Simulation summary

Within DFT (PBEsol), GeSi3O8 (C2/m) (+2% uniaxial strain along [001], other dimensions held) is found to have a hole eff. mass (directional harmonic avg.) of 1.305 m_0, an E_strained − E_unstrained of 3.634 meV per atom and a stress along the uniaxial loading direction (positive for tension) of 7.361 GPa.
magnesium germanium nitride (P3m1) was studied in DFT (PBEsol), where its elastic modulus C33 equals 279.3 GPa and its elastic modulus C44 equals 54.96 GPa.
As measured, YAlO3 (P63/mmc) at ambient pressure has a volume of 12.34 Å³/atom (diffraction). yttrium orthoaluminate (Imma) (at 2 GPa) was studied in DFT (PBE), where its atomic volume equals 10 Å3/atom.
Co3ZrP2 (P6/mmm) was studied in DFT (r2SCAN), where its computed band gap equals 0.0 eV.
tetrairon nitride (Pm-3m) (+1% uniaxial strain along [001]) was studied in SevenNet-0 (machine-learned potential), where its E_strained − E_unstrained equals 1.195 meV per atom and its stress along the uniaxial loading direction (positive for tension) equals 3.855 GPa.
triclinic nickel metavanadate (+2% uniaxial strain along [001]) was studied in DFT (r2SCAN), where its maximum spin magnetic moment on a single atom equals 1.541 Bohr magnetons.
Within SCAN, In2SiF6 (Fm-3m) is found to have an atomic volume of 17 Å3/atom.
Within DFT (PBEsol), MoTaSi2 (R-3m) is found to have a computed band gap of 0.0 eV.
AlGaCo8Y2 (Cmmm) was studied in PET-OMat-S (machine-learned potential), where its bulk elastic modulus equals 120 GPa.
Within PET-OMat-S (machine-learned potential), In2LaN3 (P-3m1) is found to have a ΔE_f of -0.3 eV atom⁻¹.
In the lab, ZnS (P63mc) shows a band gap of 3.84 eV (6H). 6H-ZnS (P63mc) (started as P63mc) was studied in DFT (r2SCAN), where its computed lowest direct bandgap equals 2.727 eV.
Within DFT (PBE), SnNbPb2O6 (P4/mmm) is found to have a cell length a of 4.122 Å, a cell parameter along the c axis of 8.244 Å, a mass density of 8.558 g/cm^3 and an average distance from each atom to its closest neighbor of 2.202 Å.
An atomically thin sheet of sodium hexachloroniobate (-3% biaxial strain in its plane) was studied in DFT (PBEsol), where its computed band gap equals 2.3 eV.
Within DFT (PBE), NbZrHf2O8 (P-42m) is found to have a ΔE_f of -3.2 eV atom⁻¹.
Within DFT (PBE), SbTe4 (P4/mcc) is found to have an atomic volume of 34 Å3/atom.
Within SevenNet-0+D3(BJ) (machine-learned potential), Ti2ZrBa3O9 (P-3m1) is found to have a ΔE_f of -3.3 eV atom⁻¹.